Simulation summary

## hexagonal BaO4Sn3 in #190
r2SCAN+rVV10 results
volume: 19.0 Å³/atom

## triclinic Ca3Cr2LaO12Ti2 in #1
r2SCAN+U results
volume: 11.2 Å³/atom

## monoclinic InS3Y in #11
r2SCAN results
volume: 27.8 Å³/atom

## monoclinic O47W17 in #10
r2SCAN results
volume: 13.4 Å³/atom
measured: volume 13.41 Å³/atom (diffraction)

## orthorhombic GeKNO in #29
r2SCAN results
volume: 15.2 Å³/atom

## TaWSi4 in P4/mmm
r2SCAN results
volume: 13.9 Å³/atom

## monoclinic GaNbO8V2 in #8
HSE06 results
volume: 12.0 Å³/atom

## MgNi2P in Pnma
r2SCAN results
volume: 12.6 Å³/atom

## orthorhombic Ge2Hg3K2Se8 in #41
r2SCAN+rVV10 results
volume: 28.7 Å³/atom
measured: volume 28.50 Å³/atom (diffraction)

## orthorhombic CrF48Mo7 in #71
HSE06+D3 results
volume: 17.6 Å³/atom

## orthorhombic BaO2Sn in #57
r2SCANh results
volume: 19.9 Å³/atom

## orthorhombic GaO4ScZn in #74
HSE06 results
volume: 11.1 Å³/atom

## α-tantalum hemicarbide
r2SCAN results
volume: 13.8 Å³/atom
measured: volume 13.77 Å³/atom (293 K, diffraction)

## triclinic Bi15O48VY16 in #1
r2SCAN results
volume: 15.9 Å³/atom

## triclinic Mn4O24Sb4SnSr7 in #1
HSE06 results
volume: 12.5 Å³/atom

## orthorhombic silver metagermanate in #19
PBEsol results
volume: 14.0 Å³/atom

## triclinic C16Lu7Nb8Sc in #2, no spin
r2SCAN results
volume: 12.4 Å³/atom

## monoclinic AgCdInPo3 in #8
r2SCAN results
volume: 37.8 Å³/atom

## monoclinic barium thiocyanate in #15
HSE06 results
volume: 22.5 Å³/atom
measured: volume 21.29 Å³/atom (diffraction)

## tetragonal AuIK2 in #141
r2SCAN+rVV10 results
volume: 39.5 Å³/atom

## TaNi in Cmcm
r2SCAN results
volume: 14.3 Å³/atom

## orthorhombic Ba8O32Sr23Ti in #47
PBE0 results
volume: 18.0 Å³/atom

## NdCu2Si2 in I4/mmm
r2SCAN results
volume: 16.4 Å³/atom

## cubic CHg2 in #224
r2SCAN+rVV10 results
volume: 19.6 Å³/atom